Task: estimate the DFT (PBEsol) result for cubic Sn2K2O3 ((111) biaxial strain, ε_∥ = +1.6%, ε_⊥ = 0).
Answer: direction-averaged hole mass m_h (harmonic mean) 0.223 mₑ, strain energy per atom 1.558 meV atom⁻¹ and mean in-plane stress (negative in compression) 0.944 GPa

Task: estimate the rev-vdW-DF2 result for 2H-VTe2.
Answer: computed energy band gap 0.00 eV

Task: estimate the MACE-MPA-0 (machine-learned potential) result for NbHf5N6 (C2/m) (remark: without LO-TO splitting).
Answer: ω_max(Γ) 499 cm⁻¹

Q: What does revPBE give for PbSeO4 (C2/c)?
A: The conduction-band effective mass is 0.97 mₑ.

Q: What does DFT (PBE) give for Cd7S5Se2 (R3m) (-4.5% biaxial strain in the (0001) plane, other dimensions held)?
A: The mean nearest-neighbour distance is 2.517 Å, the shortest bond length from Cd to its first coordination sphere is 2.491 Å and the largest Cd–ligand distance in the first coordination shell is 2.602 Å.

Q: What does PBE+D3 give for AlBNP (P-6m2)?
A: The formation enthalpy is -0.48 eV per atom.

Task: estimate the DFT-LDA result for Al2AgTi (P4/mmm).
Answer: computed energy band gap 0.00 eV

Q: What does PET-OMat-S (machine-learned potential) give for AlTi4N3 MAX phase?
A: The mean atomic volume is 11.4 Å³/atom.
As measured, AlTi4N3 (P63/mmc) has a volume of 11.33 Å³/atom (diffraction).

Task: estimate the WC result for AlCu2Ni (F-43m) (under an applied pressure of 6 GPa) (remark: without LO-TO splitting).
Answer: ω_max(Γ) 341 cm⁻¹

Task: estimate the SevenNet-l3i5 (machine-learned potential) result for Zn7S2Se5 (R3m).
Answer: mean atomic volume 22.7 Å³/atom

Q: What does HSE06@PBE give for SnSi2Ge3 (C222) (+2% (001) biaxial strain)?
A: The computed energy band gap is 0.60 eV.

Task: estimate the DFT (PBE) result for ordered K0.5Na0.5H (P4/mmm) (sheared by +4.5% between the [110] and [001] axes).
Answer: computed minimum direct band gap 2.666 eV

Task: estimate the HSE06@PBE result for SnSiO4 (P21) (+2.4% uniaxial strain along [100]).
Answer: computed minimum direct band gap 4.448 eV

Task: estimate the DFT-LDA result for ScInO3 (P63/mmc).
Answer: conduction-band effective mass 0.30 mₑ

Q: What does r²SCAN+SOC give for AlIn2AsSb2 (P3m1) (-1.6% (0001) biaxial strain) (remark: doubtful)?
A: The density of states within about 0.2 eV of the Fermi energy is 0.021 states/eV per atom.

Task: estimate the r2SCAN meta-GGA result for an isolated sheet of MoTe2 (isotropic in-plane strain of +3.6%).
Answer: computed energy band gap 0.87 eV

Q: What does DFT (PBEsol) give for CuAlSSe (Pmm2) (remark: doubtful)?
A: The mean electronic dielectric constant ε_∞ is 7.474 and the directionally averaged long-wavelength refractive index is 2.734.

Q: What does DFT (PBE) give for ScGaN2 (P3m1) (remark: without LO-TO splitting)?
A: The ω_max(Γ) is 601 cm⁻¹.

Task: estimate the HSE06@PBE result for HfZrGe2O8 (I-4).
Answer: computed minimum direct band gap 5.932 eV

Q: What does AM05 give for ordered AlSb0.25P0.75 (P-43m) (uniaxial [001] strain of -1%)?
A: The computed energy band gap is 0.44 eV.

Q: What does r²SCAN+rVV10 give for B2NP (P-6m2) (under an applied pressure of 1.5 GPa)?
A: The conduction-band effective mass is 0.12 mₑ.

Task: estimate the DFT (PBE) result for GaIn5SbAs5 (Cm) (remark: doubtful: it includes the strain energy of another functional's geometry).
Answer: formation enthalpy -0.21 eV per atom

Q: What does SevenNet-l3i5 (machine-learned potential) give for AuNbZrLi (Pmm2)?
A: The lowest q = 0 optical phonon frequency ν_opt (minus sign if imaginary) is 15.98 cm⁻¹.

Task: estimate the DFT (PBEsol) result for hexagonal Na3Sb (P63/mmc) (+1.5% biaxial strain in the (0001) plane).
Answer: computed minimum direct band gap 0.398 eV
Experiment gives unstrained Na3Sb (α, P63/mmc) a band gap of 1.1 eV.